Computed values

Calculations on V$_2$WO$_8$ (Cm) with r2SCAN (remark: has imaginary modes) yield a most imaginary phonon frequency of -64 cm-1, a highest phonon frequency of 1094 cm-1 and a highest longitudinal phonon frequency at gamma of 1081 cm-1.
With r2SCAN+rVV10, we obtain for Tl$_2$HfSe$_3$ (P2$_1$/m) a rms displacement at 298 K (Tl, a) of 0.166 Å, a rms displacement at 298 K (Tl, b) of 0.160 Å, a rms displacement at 298 K (Tl, c) of 0.160 Å, a rms displacement at 298 K (Hf, a) of 0.107 Å, a rms displacement at 298 K (Hf, b) of 0.092 Å and a rms displacement at 298 K (Hf, c) of 0.109 Å.
Calculations on Ca3Ta2O8 (I41/a) (at 600 K) with r2SCAN yield a lattice thermal conductivity of 1.5 W/(m K), an isotopically pure lattice thermal conductivity of 1.5 W/(m K), a lattice thermal conductivity in 100 nm grains of 1.4 W/(m K), a lattice thermal diffusivity of 0.51 mm²/s, an isochoric heat capacity of 2.93 MJ/(m³ K) and a heat capacity weighted anharmonic linewidth percent of frequency of 7.9.
With r2SCAN+U, we obtain for Cs$_3$Fe$_2$F$_9$ (P6$_3$/mmc) a vibrational free energy (50 K) of 40 meV/atom, a vibrational free energy (100 K) of 36 meV/atom, a vibrational free energy (200 K) of 16 meV/atom, a vibrational free energy (298 K) of -13 meV/atom, a vibrational free energy (600 K) of -142 meV/atom and a vibrational free energy (1000 K) of -371 meV/atom.
With r2SCAN, we obtain for BaNdMn$_2$O$_5$ (P4/mmm) a volume of 13 Å³/atom.
With r2SCAN+SOC, we obtain for p-type conduction in CoPSe (Pbca) (remark: The undoped crystal's own electrons and holes change the coefficient by 10 μV/K or more up to 10¹⁹ per cm³ at 900 K, and the second set's often at heavier doping and lower temperature too. Those values hang on the gap, and on giving electrons and holes the same relaxation time. r2SCAN usually makes a gap too narrow. HSE06 gives these bands a gap of 1.45 eV) a Seebeck coefficient at 600 K (doping 1e+18 per cm³) of 643 μV/K, a Seebeck coefficient at 600 K (doping 1e+19 per cm³) of 447 μV/K, a Seebeck coefficient at 600 K (doping 1e+20 per cm³) of 255 μV/K and a Seebeck coefficient at 600 K (doping 1e+21 per cm³) of 103 μV/K.
Calculations on EuH$_2$ (Pnma) (T = 300 K) with r2SCAN yield a frequency below which heat is carried (50%) of 61 cm-1 and a frequency below which heat is carried (90%) of 101 cm-1.
Calculations on ThCu$_2$ (P6/mmm) with r2SCAN yield a plasma energy of 4.8 eV, a root mean square Fermi speed of 0.52 ×10⁶ m/s, a states of both spins at Fermi level of 0.61 per eV per atom, an electron phonon coupling lambda of 0.48, a transport electron phonon coupling of 0.49 and a phonon energy below which half of the transport coupling lies of 10 meV.
With r2SCAN, we obtain for RbDy(SO$_4$)$_2$ (Pnna) (T = 300 K) a median speed (heat carriers along the best direction) of 1.8 km/s and a median lifetime (heat carriers along the best direction) of 7.6 ps.
Calculations on KLiHfF$_6$ (P$\bar{3}$1c) with r2SCAN yield a mean on site force constant (K) of 41 N/m, a mean on site force constant (Li) of 50 N/m, a mean on site force constant (Hf) of 526 N/m and a mean on site force constant (F) of 121 N/m.
With r2SCAN, we obtain for Sr3Ta6Si4O26 (P-62m) a volume of 14 Å³/atom. Experimentally, it has a volume of 13.47 Å³/atom (diffraction).
Calculations on free carriers (electrons) in BaAuP (P6$_3$/mmc) with r2SCAN+SOC (remark: The undoped crystal's own electrons and holes change the coefficient by 10 μV/K or more up to 10²⁰ per cm³ at 300 K, up to 10²⁰ at 600 K and up to 10²¹ at 900 K, and the second set's often at heavier doping and lower temperature too. Those values hang on the overlap, and on giving electrons and holes the same relaxation time. r2SCAN can close a real gap) yield a Seebeck coefficient at 600 K (doping 1e+18 per cm³) of -35 μV/K, a Seebeck coefficient at 600 K (doping 1e+19 per cm³) of -37 μV/K, a Seebeck coefficient at 600 K (doping 1e+20 per cm³) of -50 μV/K and a Seebeck coefficient at 600 K (doping 1e+21 per cm³) of -58 μV/K.
With r2SCAN, we obtain for beta-AgVO3 (Cm) (at 300 K) a lattice thermal conductivity within one 100 nm grain (a) of 0.88 W/(m K), a lattice thermal conductivity within one 100 nm grain (b) of 2.3 W/(m K) and a lattice thermal conductivity within one 100 nm grain (c) of 0.77 W/(m K).
Calculations on electrons in GeSe2 (Fdd2) with HSE06+SOC yield a Seebeck coefficient at 900 K (doping 1e+18 per cm³) of -689 μV/K, a Seebeck coefficient at 900 K (doping 1e+19 per cm³) of -491 μV/K, a Seebeck coefficient at 900 K (doping 1e+20 per cm³) of -292 μV/K and a Seebeck coefficient at 900 K (doping 1e+21 per cm³) of -105 μV/K.
With r2SCAN, we obtain for NH$_4$BePO$_4$ (Pna2$_1$) a theoretical least direct gap of 5.90 eV.
Calculations on 4M-YSeF (T = 300 K) with r2SCAN yield a frequency below which heat is carried in 100 nm grains (50%) of 52 cm-1 and a frequency below which heat is carried in 100 nm grains (90%) of 151 cm-1.
With r2SCAN+U, we obtain for Mg3CoO4 (Cmmm) a vibrational free energy (50 K) of 70 meV/atom, a vibrational free energy (100 K) of 69 meV/atom, a vibrational free energy (200 K) of 64 meV/atom, a vibrational free energy (298 K) of 52 meV/atom, a vibrational free energy (600 K) of -21 meV/atom and a vibrational free energy (1000 K) of -173 meV/atom.
With HSE06+SOC, we obtain for free carriers (electrons) in Be$_2$TeSe (P$\bar{4}$m2) a Seebeck coefficient at 300 K (doping 1e+18 per cm³) of -360 μV/K, a Seebeck coefficient at 300 K (doping 1e+19 per cm³) of -176 μV/K and a Seebeck coefficient at 300 K (doping 1e+20 per cm³) of -67 μV/K.
Calculations on BaNd$_2$BeO$_5$ (P2$_1$/c) with r2SCAN yield an electron Frohlich coupling of 2.97, an electron polaron binding of 194 meV, an electron polaron mass of 2.3 m_e, a hole Frohlich coupling of 3.82, a hole polaron binding of 253 meV and a mean longitudinal polar phonon of 63 meV.
With HSE06+SOC, we obtain for free carriers (electrons) in Ruddlesden–Popper K$_2$La$_2$Ti$_3$O$_{10}$ a Seebeck coefficient at 300 K (doping 1e+18 per cm³) of -464 μV/K, a Seebeck coefficient at 300 K (doping 1e+19 per cm³) of -266 μV/K and a Seebeck coefficient at 300 K (doping 1e+20 per cm³) of -79 μV/K.
Calculations on AgBi3O2(PO4)2 (P1) with r2SCAN yield an energy above hull of 5 meV/atom, a cohesive energy of 4.59 eV/atom, a density of 7.03 g/cm³ and a formation energy with spin-orbit coupling of -1.688 eV/atom.
Calculations on SnS$_2$ (R$\bar{3}$m) with r2SCAN+rVV10 and r2SCAN yield a mean longitudinal polar phonon of 37 meV.
Calculations on hydroxylborite (Mg$_3$(BO$_3$)(OH)$_3$) with r2SCAN yield a formation energy of -2.3 eV/atom.
Calculations on Sn$_2$TeAt$_2$ (R$\bar{3}$m) with r2SCAN+rVV10 yield a rms displacement along one axis at 298 K (Sn) of 0.140 Å, a rms displacement along one axis at 298 K (Te) of 0.108 Å and a rms displacement along one axis at 298 K (At) of 0.133 Å.